| compound | symmetry | system | method | remark | calculated bandgap energy [eV] | expt. |
|---|---|---|---|---|---|---|
| ordered Bi2AsTe0.5Se1.5 | Cm | - | LDA | - | 0.0 | - |
| ordered LaAl0.75Ga0.25O3 | P-1 | - | HSE06 | - | 5.5 | - |
| Mg2Ga2O5 | R3m | - | PBEsol | - | 2.4 | - |
| AgLi2PS4 | I-42m | +2.25% shear strain between [100] and [001] | r2SCAN | - | 2.5 | - |
| Mg5CdS2Se2Te2 | P1 | on the lattice of Mg5ZnS2Se2Te2 | HSE06 | - | 2.7 | - |
| CaGeF6 | Fm-3m | at 4 GPa | HSE06 | - | 9.1 | - |
| LiO (lithium peroxide) | P-62m | at 9 GPa | LAK | - | 2.7 | LiO (P63/mmc) at ambient pressure: optical gap = 3.0 eV (powder, 295 K, UV/Vis diffuse reflectance) |
| Pt3S2Se4 | P3m1 | - | HSE06 | - | 0.3 | - |
| Cu2Si | P4/nmm | - | r2SCAN+SOC | - | 0.0 | - |
| CrMn2Ni | P4/mmm | +0.75% uniaxial strain along [100] | optPBE-vdW | doubtful | 0.0 | - |
| LaYP2 | P4/mmm | - | HSE06 | - | 0.0 | - |
| WRuAg2 | Cmcm | - | HSE06 | - | 0.0 | - |
| YAuSSe | Cmm2 | - | evGW0@PBEsol | - | 1.0 | - |
| ordered TaGe0.75Sn0.25 | Pm | - | WC | - | 0.0 | - |
| V2CuS4 | Imm2 | at 10 GPa | PBEsol | - | 0.0 | V2CuS4 (spinel, Fd-3m) at ambient pressure: band gap = 0 eV (a metal, no gap) |
| Ba2Pt2Zn | R-3m | - | HSE06 | - | 0.0 | - |
| La2GaAl2Ge | Amm2 | - | HISS | - | 0.0 | - |
| Ti2WNbRu4 | P4/mmm | - | optPBE-vdW | - | 0.0 | - |
| CdPbF6 | R-3 | +3% biaxial strain in the (0001) plane, other dimensions held | DD-RSH-CAM | - | 7.6 | - |
| KAg2AlF6 | Fm-3m | - | HSE12s | - | 5.1 | - |
| K2TlGaSe6 | Cm | - | HSE06 | - | 0.7 | - |
| HfFe4Pd | F-43m | +4.5% shear strain between [110] and [001] | HSE06 | - | 0.0 | - |
| SrZnHgAl2 | Cmcm | - | r2SCAN | - | 0.0 | - |
| MgV2O6 | C2/m | -2.4% biaxial strain in the (010) plane | r2SCAN | - | 3.1 | - |
| monoclinic barium bismuthate | C2/m | -2% biaxial strain in the (001) plane | HSE06 | - | 0.8 | - |
| ordered In0.75Al0.25Sb0.25As0.75 | Pmm2 | - | GW (G₀W₀@r2SCAN) | - | 0.7 | - |
| ordered Cs0.5K0.5BiO2 | C2 | - | HSE06 | - | 3.2 | - |
| Sr4Ga2Al | R-3m | - | HSE06 | - | 0.0 | - |
| Ca3SbBrCl2 | P4/mmm | - | DD-RSH-CAM | - | 3.4 | - |
| BaAl2O4 (barium aluminate) | P6_322 | +3.6% shear strain between [1-100] and [0001] | DD-PBE0 | - | 7.4 | BaAl2O4 (P63): optical gap = 6.5 eV (roughly, at 10 K, by ultraviolet excitation spectroscopy, on a powder) |
| LuScB2O6 | R-3 | -1% uniaxial strain along [0001] | mBJ | - | 5.8 | - |
| CdCoNiPb | F-43m | - | PBEsol | - | 0.0 | - |